{"formula": "CsRbSn2Br6", "sg": "Amm2", "xc": "r2SCAN+rVV10", "electron effective mass [m_e]": 0.18}
{"formula": "beta-tellurium(IV) oxide", "case": "temperature: 300, bands: hse06, carriers: holes, doping: 19", "xc": "strained cells' stresses (r2SCAN)", "longitudinal modulus, as AMSET was given it [GPa]": 51}
{"formula": "Bi6 O12 Te1", "sg": "R-3, no. 148", "case": "temperature: 300", "xc": "Boltzmann equation in PET-MAD, on a structure that the potential relaxed and DFT didn't", "share of the lattice thermal conductivity that is tunnelling between modes at 300 K by the Boltzmann equation in a learned potential [%]": 16, "share of the heat-carrying phonons' scattering that is by four-phonon collisions at 300 K by the Boltzmann equation in a learned potential [%]": 10, "free path beyond which half of the heat is carried at 300 K by the Boltzmann equation in a learned potential [nm]": 22.1}
{"formula": "Cu3 S8", "sg": "R-3, no. 148", "xc": "r2SCAN, from the optical spectrum", "plasma energy of the free electrons [eV]": 4.17}
{"formula": "brannerite-type ZnV2O6", "sg": "C2/m", "xc": "r2SCAN meta-GGA", "computed least direct gap [eV]": 2.65, "observed": "smallest direct gap = 2.6 eV (powder, diffuse reflectance)"}
{"formula": "Cd1 O6 Rb2 Se2", "sg": "R-3m, no. 166", "xc": "HSE06 hybrid DFT", "remark": "without LO-TO splitting", "highest zone-center phonon [cm-1]": 840}
{"formula": "BaCaCu2P2", "sg": "P-3m1", "xc": "r2SCAN meta-GGA", "volume [Å³/atom]": 20.7}
{"formula": "K3Si3B2O10Br", "sg": "C2", "xc": "HSE06 hybrid DFT", "computed band gap [eV]": 6.39}
{"formula": "Cu1 Th2", "sg": "I4/mcm, no. 140", "xc": "r2SCAN+rVV10", "magnetic moment [μB/atom]": 0.00}
{"formula": "H3 Ir1 Mg2", "sg": "Cmc2₁, no. 36", "xc": "r2SCAN+rVV10", "formation energy [eV/atom]": -0.43}
{"formula": "As4 Cd1 Mg1 Si2", "sg": "I-4, no. 82", "xc": "HSE06, on the structure from r2SCAN+rVV10", "electronic permittivity in HSE06": 9.44}
{"formula": "Al1 O4 Ti1 Tl1", "sg": "Imm2, no. 44", "xc": "r2SCAN meta-GGA", "electron effective mass [m_e]": 0.63}
{"formula": "Chevrel-phase BaMo₆S₈", "xc": "r2SCAN meta-GGA", "magnetic moment [μB/atom]": 0.13}
{"formula": "NaCl-type rhodium monohydride", "xc": "r2SCAN meta-GGA", "formation energy [eV/atom]": 0.05}
{"formula": "Al2 Ga2 K1", "sg": "I4/mmm, no. 139", "xc": "r2SCAN meta-GGA", "density [g/cm³]": 3.64, "energy above competing phases [meV/atom]": -13, "cohesive energy [eV/atom]": 2.89, "states at Fermi level [per eV per atom]": 0.22}
{"formula": "sodium iodide", "sg": "F-43m, no. 216", "xc": "r2SCAN+rVV10", "lowest optical vibration at Γ [cm⁻¹]": 151, "highest vibration at Γ, with the longitudinal shift [cm⁻¹]": 186, "mean frequency of the polar vibrations [cm⁻¹]": 151}